Benchmark for Li8PbO6 (R-3)

Volume
- calculated, SevenNet-0 (machine-learned potential): 9.577 Å³/atom
- calculated, LAK: 9.383 Å³/atom
- calculated, PET-OMat-S (machine-learned potential): 9.524 Å³/atom
- calculated, PET-MAD-S 1.6+D3(BJ) (machine-learned potential): 8.959 Å³/atom
- calculated, PBE: 9.53 Å³/atom
- calculated, PET-OMat-S+D3(BJ) (machine-learned potential): 9.05 Å³/atom
- calculated, LDA: 9.051 Å³/atom
- calculated, r2SCAN: 9.17 Å³/atom
- calculated, PBEsol: 9.224 Å³/atom
- calculated, PET-OMAD-S (machine-learned potential): 9.237 Å³/atom
- calculated, PBE+U: 9.832 Å³/atom
- calculated, SevenNet-0+D3(BJ) (machine-learned potential): 9.022 Å³/atom
- calculated, HSE06: 9.09 Å³/atom
- calculated, WC: 9.434 Å³/atom
- expt.: 9.24 Å³/atom (diffraction)

Lattice constant c
- calculated, PBE: 15.84 Å
- calculated, PBEsol: 15.64 Å
- expt.: 15.63 Å (diffraction)

Lattice constant a
- calculated, PBEsol: 5.535 Å
- calculated, PBE: 5.591 Å
- expt.: 5.543 Å (diffraction)